Simulation summary

Calculations on NaGaUO5 [C2/c] with r2SCAN yield an electrons per atom (filled shells, Ga 4s) of 0.5, a band centre from the valence band top (filled shells, Ga 4s) of -6.12 eV, an electrons per atom (filled shells, Ga 4p) of 0.7, a band centre from the valence band top (filled shells, Ga 4p) of -3.13 eV, an electrons per atom (filled shells, U 6d) of 1.7 and a band centre from the valence band top (filled shells, U 6d) of -3.06 eV.
Calculations on intermetallic LaY2Cu [P4mm] with r2SCAN yield a reflectance (450 nm) of 49 %, a reflectance (550 nm) of 53 %, a reflectance (633 nm) of 57 % and a reflectance (650 nm) of 58 %.
Experimentally, FePd3 (atomically ordered cubic (Cu3Au type), Pm-3m) has a bulk modulus of 188 GPa (single crystal, high-pressure single-crystal neutron diffraction). With r2SCAN, we obtain for intermetallic FePd3 [P6_3/mmc] a log moment slope with log volume of 0.05 and a hydrostatic bulk modulus of 184 GPa.
With r²SCAN shifted to the HSE06 gap, we obtain for Rb2TiTeO6 [R3] a refractive index at long wavelengths of 1.84, an electronic permittivity of 3.40, a refractive index at 589 nm of 1.88, a birefringence at long wavelengths of 0.077, a birefringence at 589 nm of 0.089 and a Abbe number of 30.
Calculations on the uranium cobalt silicide U2Co3Si5 [Ibam] with r2SCAN yield a formation energy of -0.57 eV per atom.
With r2SCAN, we obtain for intermetallic ScZr5Ru6 [Cmmm] a volume of 17.2 Å³ per atom.
Calculations on intermetallic Y2Ag15Zn2 [R-3m] with r2SCAN yield a colour CIELAB (L*) of 89, a colour CIELAB (a*) of -2, a colour CIELAB (b*) of 14 and a colour CIELAB (C*) of 14.
When C4H4Al2Br6N2 (P21/c) is measured, the volume is 20.47 Å³/atom (123 K, diffraction). Calculations on C4H4Al2Br6N2 [P2_1/c] with r²SCAN+rVV10 yield a volume of 20.1 Å³ per atom.